At the DFT-PBEsol level, ordered Cs₀.₂₅Li₀.₇₅F [Pm3̄m, #221] shows a V/N of 17 A^3/atom.
In the lab, TaN (P-62m) at ambient pressure shows a volume of 11.34 Å³/atom (diffraction). According to DFT-PBEsol, ε-TaN [P6̄2m, #189] (at 9 GPa) has a V/N of 11 A^3/atom.
At the PET-OMAD-S (machine-learned potential) level, MgZnO2 [P3m1] (+4.5% uniaxial strain along [0001]) shows a V/N of 12 A^3/atom.
When unstrained RuO2 (P42/mnm) is measured, the volume is 10.45 Å³/atom (diffraction). At the DFT-PBEsol level, rutile-type RuO₂ (-0.5% uniaxial strain along [110]) shows a V/N of 10 A^3/atom.
At the DFT-PBEsol level, HfZr₂C₂N [P3m1, #156] shows a V/N of 12 A^3/atom.
At the PET-MAD-S 1.6+D3(BJ) (machine-learned potential) level, zinc-blende SnC [F4̄3m, #216] shows a V/N of 16 A^3/atom.
Experiment gives unstrained VH2 (Fm-3m) a volume of 6.49 Å³/atom (diffraction). At the DFT-PBE level, gamma-VH₂ [Fm3̄m, #225] (-0.5% biaxial strain in the (001) plane) shows a V/N of 6 A^3/atom.
In the lab, unstrained SiC (F-43m) shows a volume of 10.35 Å³/atom (diffraction). At the DFT (LDA) level, beta-SiC (+0.8% uniaxial strain along [110]) shows a V/N of 10 A^3/atom.